{"formula": "rock-salt silicon carbide", "sg": "Fm-3m, no. 225", "xc": "GFN1-xTB (tight binding)", "energy relative to the R3m structure [meV/atom]": 831.5}
{"formula": "BaFe2P2I2", "sg": "Immm, no. 71", "case": "-0.5% axial strain in the [100] direction", "xc": "MACE-MPA-0 (machine-learned potential)", "remark": "doubtful: it relaxed to a cell whose proportions differ from the given one's by over 8%", "volume [Å³ per atom]": 30.1}
{"formula": "Cu3Au-type Pt3In", "xc": "MACE-MPA-0 (machine-learned potential)", "shear modulus (Hill average) [GPa]": 59.25, "Young's modulus (Hill average) [GPa]": 160.9, "elastic constant C11 [GPa]": 243.3, "elastic constant C12 [GPa]": 161.6, "elastic constant C44 [GPa]": 75.98, "Poisson's ratio (Hill average)": 0.358}
{"formula": "hcp Co", "sg": "P63/mmc", "case": "+1.2% biaxial strain in the (0001) plane", "xc": "SevenNet-0 (machine-learned potential)", "remark": "without LO-TO splitting", "highest zone-center phonon frequency [cm⁻¹]": 265}
{"formula": "alpha-MgCl2", "sg": "R-3m", "case": "at 1 GPa", "xc": "PBE+D3(BJ)", "theoretical band gap [eV]": 5.61, "expt.": "MgCl2 (R-3m) at ambient pressure: band gap = 9.2 eV"}
{"formula": "MoReTe4", "sg": "P-6m2, no. 187", "case": "external pressure of 1.5 GPa", "xc": "rVV10", "change in volume [%]": -3.668}
{"formula": "AlB2 (aluminum diboride)", "sg": "P6/mmm, no. 191", "xc": "DFT (PBE)", "density of states at the Fermi level [states/eV per atom]": 0.125}
{"formula": "Ga6PAs5", "sg": "P3m1, no. 156", "xc": "r2SCAN meta-GGA", "mean electron effective mass [electron masses]": 0.07}
{"formula": "YNbO4 (yttrium niobate)", "sg": "P-4m2, no. 115", "xc": "AM05", "remark": "without LO-TO splitting", "highest zone-center phonon frequency [cm⁻¹]": 644, "expt.": "YNbO4 (M fergusonite (monoclinic), C2/c): highest zone-centre phonon = 815 cm⁻¹ (powder, Raman-active modes only, Raman spectroscopy)"}
{"formula": "klockmannite copper(II) selenide", "case": "biaxial ε∥ = -1.5%, (0001) plane", "xc": "DFT (PBE)", "strain normal to the (0001) plane [%]": 0.634}
{"formula": "A15 Mo3Ga", "case": "+1.5% axial strain in the [001] direction", "xc": "PET-OMat-S (machine-learned potential)", "energy relative to the unstrained cell [meV/atom]": 3.306, "uniaxial stress, positive in tension [GPa]": 4.339}
{"formula": "SrAl2HfO6", "sg": "R32", "xc": "DFT-LDA", "theoretical band gap [eV]": 3.69}
{"formula": "bct Sn", "sg": "I4/mmm", "case": "started as I4/mmm", "xc": "GFN1-xTB (tight binding)", "volume [Å³ per atom]": 19.8, "expt.": "volume = 29.51 Å³/atom (diffraction)"}
{"formula": "HfV3O8", "sg": "P2/m, no. 10", "xc": "DFT (PBEsol)", "density of states within about 0.4 eV of the Fermi level [states/eV per atom]": 0.502, "spin polarisation near the Fermi level [%]": 93.39, "largest spin moment on one atom [μB]": 1.192}
{"formula": "B3N2P", "sg": "Imm2", "case": "-0.8% uniaxial strain along [100]", "xc": "DFT-LDA", "remark": "doubtful", "hole mass (harmonic mean over directions) [m_e]": 0.302}
{"formula": "GeBi2Te4", "case": "sheet", "xc": "DFT (PBEsol)", "ionization potential [eV]": 5.15}
{"formula": "TiGeO4", "sg": "F-43m", "case": "at 1.5 GPa", "xc": "DFT (PBEsol)", "theoretical smallest direct gap [eV]": 4.484}
{"formula": "TaNbC2", "sg": "P4/mmm, no. 123", "case": "at the lattice parameters of TaNbN2", "xc": "DFT (PBE)", "density of states within about 0.2 eV of the Fermi level [states/eV per atom]": 0.325}
{"formula": "Bi5SbSe4Te5", "sg": "Cm", "xc": "SevenNet-l3i5+D3(BJ) (machine-learned potential)", "volume [Å³ per atom]": 30.9}
{"formula": "Li6CS", "sg": "P-6m2", "xc": "SevenNet-l3i5 (machine-learned potential)", "elastic constant C44 [GPa]": 16.66}
{"formula": "Zn4S3Se", "sg": "P3m1, no. 156", "case": "external pressure of 4.5 GPa", "xc": "CHGNet 0.3.0 (machine-learned potential)", "lowest optical phonon at the zone centre (negative if imaginary) [cm⁻¹]": 39.06}
{"formula": "alpha-calcium fluoride", "case": "+2% axial strain in the [001] direction", "xc": "DFT (PBEsol)", "remark": "without LO-TO splitting", "highest zone-center phonon frequency [cm⁻¹]": 322, "expt.": "unstrained CaF2 (fluorite, Fm-3m): highest zone-centre phonon = 323 cm⁻¹ (single crystal, 300 K, Raman spectroscopy)"}
{"formula": "HfSe", "sg": "P-6m2, no. 187", "case": "at the lattice parameters of HfS", "xc": "SevenNet-0 (machine-learned potential)", "lowest optical phonon at the zone centre (negative if imaginary) [cm⁻¹]": 180.7}
{"formula": "B4N3P", "sg": "Cm, no. 8", "case": "under biaxial strain of +1.5% in the (001) plane, other dimensions fixed", "xc": "DFT (PBEsol)", "hole mass (harmonic mean over directions) [m_e]": 0.358, "energy relative to the unstrained cell [meV/atom]": 7.131, "mean in-plane stress, positive in tension [GPa]": 10.31}